DFT results

r2SCAN gives rhombohedral LaRhZn2 [R-3m] (non-spin-polarized) a mass density of 8.26 g/cc, an E_coh per atom of 3.59 eV/atom and a DOS at the Fermi level of 0.56 per eV per atom.
r2SCAN gives rhombohedral BaHf(BO3)2 [R-3c] a mass density of 5.53 g/cc, a decomposition energy ΔEd (compound minus competing phases) of -40 meV/atom and an E_coh per atom of 6.99 eV/atom.
r2SCAN predicts that Ca3P3N7 [P2/c] has a magnetic moment per atom of 0.0 Bohr magnetons per atom.
r2SCAN predicts that YScPd2 [Fm-3m] has a calculated electronic band gap of 0.0 eV.
HSE06 gives monoclinic ordered Rb0.75Li0.25Sn [P21] a calculated direct gap Eg^dir of 1.40 eV.
r2SCAN+rVV10 gives hexagonal HoBS3 [P63/m] a formation energy of -1.3 eV/atom.
r2SCAN+U gives cubic Na3FeF6 (trisodium hexafluoroferrate) [Fm-3m] a mass density of 2.96 g/cc and a decomposition energy ΔEd (compound minus competing phases) of 98 meV/atom.
HSE06 predicts that LaLuO3 [Pnma] has a calculated electronic band gap of 6.4 eV. In experiments on it, the optical gap is 5.6 eV (at an unstated temperature, on a single crystal).
HSE06 gives tetragonal BaAu2O4 [I41/a] a calculated electronic band gap of 3.1 eV.
r2SCAN predicts that double perovskite Ba2YOsO6 has a mass density of 7.36 g/cc, a decomposition energy ΔEd (compound minus competing phases) of -105 meV/atom and an E_coh per atom of 6.11 eV/atom.
r2SCAN gives monoclinic KLiSi2O5 [P21] a mass density of 2.52 g/cc, a decomposition energy ΔEd (compound minus competing phases) of 13 meV/atom and an E_coh per atom of 5.68 eV/atom.
r2SCAN predicts that rhombohedral KInI2 [R-3m] has a formation energy of -1.1 eV/atom.